Simulation summary

gamma-gallium(II) selenide, -1% uniaxial strain along [1-100] | DFT-LDA | volume: 23.3 Å³/atom [measured: unstrained GaSe (P63/mmc): volume 24.24 Å³/atom (diffraction)]
InAlCu4Sc6 (space group I4/mmm) | DFT-LDA (remark: doubtful: it includes the strain energy of another functional's geometry) | formation energy: -0.33 eV/atom
TaNbAs2O10 (space group Amm2), on the lattice of TaNbV2O10 | r2SCAN meta-GGA | mean distance to the nearest neighbour: 1.775 Å | mean distance from the As site to its 5 nearest neighbours: 1.777 Å
AuPd3Pt8 (space group C2/m) | DFT (PBEsol) | volume: 15.0 Å³/atom